Simulation summary

rigid-ion Morse (force field) run on ZrSi2O6 (C2/c) finished: lowest ω_opt(Γ) (< 0 if imaginary) = 139.3 cm-1
DFT-PBEsol run on YScSi2O7 (C2/m), C2 order with 67% unlike pairs finished: calculated band gap = 4.6 eV
DFT (LDA) run on hexagonal HgO, biaxially strained by +0.75% in the (0001) plane (remark: without LO-TO splitting) finished: highest optical phonon frequency at Γ = 562 cm-1
MACE-MPA-0 (machine-learned potential) run on LiMnNbO4 (Imma) (remark: not the ground state) finished: lowest ω_opt(Γ) (< 0 if imaginary) = -116.2 cm-1
PBE+D3(BJ) run on WMo3S8 (Pmm2), at 3 GPa finished: cell volume per atom = 17 Å3/atom
PET-OMAD-S (machine-learned potential) run on TiO2 (P42/nmc) finished: cell volume per atom = 10 Å3/atom; vs lab value: TiO2 (P42/mnm): volume 10.39 Å³/atom (300 K, diffraction)
DFT-PBEsol run on Sn2HfS6 (P-3m1) finished: directionally averaged hole effective mass (harmonic mean) = 0.960 m₀
DFT-r2SCAN run on Rh2NiCu (Cm) finished: electronic density of states near the Fermi level (within about 0.2 eV) = 1.331 states/eV per atom, mean Fermi speed = 2.195 10⁵ m/s